{"formula": "LuIn2GaN4", "sg": "P3m1", "xc": "PBEsol", "direction-averaged hole mass m_h (harmonic mean) [m0]": 0.592, "G_Hill [GPa]": 51.43, "isotropic Young's modulus in the Voigt–Reuss–Hill (VRH) scheme [GPa]": 137.5, "C11 [GPa]": 218.3, "C12 [GPa]": 102.5}
{"formula": "cesium potassium iodide CsK2I3", "sg": "P-3m1", "xc": "HSE06", "remark": "without LO-TO splitting", "highest Γ-point phonon frequency [cm^-1]": 119}
{"formula": "strontium lead oxide Sr4PbO5", "sg": "I4", "xc": "HSE06", "a [Å]": 8.139, "cell parameter along the c axis [Å]": 5.221, "density ρ [g/cm^3]": 6.123, "mean NN distance [Å]": 2.457}
{"formula": "AgZn2AlSe3S", "sg": "Cm", "xc": "r²SCAN", "density ρ [g/cm^3]": 4.870, "mean NN distance [Å]": 2.369, "a [Å]": 8.139, "unit cell dimension b [Å]": 8.102, "cell parameter along the c axis [Å]": 6.822, "conventional-cell β [degrees]": 125.9}
{"formula": "KNaRbIrH6", "sg": "F-43m", "xc": "PBEsol", "formation energy per atom [eV atom⁻¹]": -0.34}
{"formula": "Ba4SSr2Te5", "sg": "Cm", "xc": "LDA", "remark": "doubtful", "effective mass of electrons [m0]": 0.36}
{"formula": "CHf2S", "sg": "R-3m", "xc": "SevenNet-l3i5 (machine-learned potential)", "G_Hill [GPa]": 82.13, "isotropic Young's modulus in the Voigt–Reuss–Hill (VRH) scheme [GPa]": 211.1, "ΔE (vs. P63/mmc phase) [meV per atom]": 44.16, "polycrystalline Poisson's ratio ν (Hill average)": 0.285, "longitudinal sound speed in the polycrystalline material [km s⁻¹]": 4.960, "transverse wave speed c_T in a polycrystalline solid [km s⁻¹]": 2.720}
{"formula": "calcium magnesium oxide Ca2MgO3", "sg": "P-3m1", "xc": "PBEsol", "direction-averaged hole mass m_h (harmonic mean) [m0]": 0.892, "G_Hill [GPa]": 80.92, "isotropic Young's modulus in the Voigt–Reuss–Hill (VRH) scheme [GPa]": 199.9, "C11 [GPa]": 225.9, "C12 [GPa]": 79.40}
{"formula": "GeHfN4Sn2", "sg": "Cm", "case": "uniaxial ε_[010] = +3%, ε_⊥ = 0", "xc": "HSE06", "theoretical lowest direct band-gap energy E_dir [eV]": 2.379}
{"formula": "BaCN2", "sg": "C2/m", "xc": "BLYP", "average volume per atom [A^3/atom]": 21.7}
{"formula": "Li-Rh-Al compound LiRhAl2", "sg": "Fm-3m", "expt.": "volume = 13.35 Å³/atom (diffraction)", "xc": "MS0", "average volume per atom [A^3/atom]": 13.4}
{"formula": "Ge3HfS2Se6", "sg": "Pm", "xc": "r2SCAN+D3(BJ)", "density ρ [g/cm^3]": 5.599, "mean NN distance [Å]": 2.506, "a [Å]": 6.302, "unit cell dimension b [Å]": 3.552, "cell parameter along the c axis [Å]": 12.38, "conventional-cell β [degrees]": 90.20}
{"formula": "Ba3Ta2O8", "sg": "R-3m", "xc": "PBEsol", "average volume per atom [A^3/atom]": 17.1}
{"formula": "calcium silver zinc silicide CaAgZnSi2", "sg": "I-4m2", "xc": "PBEsol", "average DOS within approximately ±0.2 eV of the Fermi level [states/eV per atom]": 0.203}
{"formula": "zinc blende ZnS", "case": "-1% [001] uniaxial strain", "expt.": "unstrained ZnS (F-43m): volume = 20.51 Å³/atom (diffraction)", "xc": "PBEsol+U+D3(BJ)-ATM", "average volume per atom [A^3/atom]": 19.0}
{"formula": "magnesium zinc cadmium sulfide Mg4ZnCdS6", "sg": "C2/m", "case": "at 15 GPa", "xc": "r²SCAN", "average volume per atom [A^3/atom]": 15.6}
{"formula": "STeW", "sg": "Pm", "xc": "HSE06+D3(BJ)", "average volume per atom [A^3/atom]": 20.5}
{"formula": "Ge2Si", "sg": "I4/mcm", "xc": "r²SCAN", "lowest optical phonon frequency at Γ (imaginary shown as negative) [cm^-1]": -73.74}
{"formula": "Al4BrClI2Te4", "sg": "P1", "xc": "LDA", "direction-averaged hole mass m_h (harmonic mean) [m0]": 0.607}
{"formula": "Sc-Ag-Cu compound Sc2AgCu", "sg": "Cmcm", "xc": "LDA", "average volume per atom [A^3/atom]": 17.2}
{"formula": "LiCu2SbS4", "sg": "I-42m", "xc": "r2SCAN-L", "remark": "doubtful: it includes the strain energy of another functional's geometry", "formation energy per atom [eV atom⁻¹]": -0.53}
{"formula": "MgMn2O8", "sg": "P-3m1", "xc": "optB88-vdW", "average volume per atom [A^3/atom]": 13.3}
{"formula": "barium calcium tantalum sulfide Ba2CaTaS6", "sg": "C2/m", "xc": "MACE-MPA-0 (machine-learned potential)", "average volume per atom [A^3/atom]": 27.0}
{"formula": "Ga3Mg3O14Si2Ta", "sg": "P321", "xc": "PBEsol", "effective mass of electrons [m0]": 0.46}
{"formula": "sodium manganese tin telluride Na2MnSnTe4", "sg": "P-4", "xc": "HSE12", "magnetization M [μB/atom]": 0.00}
{"formula": "Au-Ag-Zn compound Au2AgZn", "sg": "P4/mmm", "xc": "MACE-MPA-0 (machine-learned potential)", "C44 [GPa]": 43.10, "polycrystalline Poisson's ratio ν (Hill average)": 0.412, "longitudinal sound speed in the polycrystalline material [km s⁻¹]": 3.080, "transverse wave speed c_T in a polycrystalline solid [km s⁻¹]": 1.193, "θ_D^el [K]": 156.2}
{"formula": "Ga5P3Sb2", "sg": "R3m", "xc": "LDA", "average volume per atom [A^3/atom]": 22.8}
{"formula": "tantalum boride TaB3", "sg": "C2/m", "xc": "r2SCAN+rVV10", "average volume per atom [A^3/atom]": 9.8}
{"formula": "Ti-Rh-Cu compound TiRhCu2", "sg": "P4/mmm", "xc": "HSE06", "average DOS within approximately ±0.2 eV of the Fermi level [states/eV per atom]": 0.674, "Fermi velocity averaged over the Fermi surface [10⁵ m/s]": 3.096}
{"formula": "Al4GaN2P3", "sg": "I-4m2", "xc": "PBEsol", "remark": "without LO-TO splitting", "highest Γ-point phonon frequency [cm^-1]": 579}
{"formula": "3R beta-CuCNS", "sg": "R3m", "case": "-1% uniaxial strain along [11-20]", "xc": "r²SCAN", "ΔE vs. the undeformed cell [meV per atom]": 0.199, "uniaxial stress (tension positive) [GPa]": -0.378}
{"formula": "InO3Sb", "sg": "R3m", "case": "at 1.5 GPa", "xc": "r2SCAN+D3(BJ)-ATM+SOC", "average volume per atom [A^3/atom]": 15.3}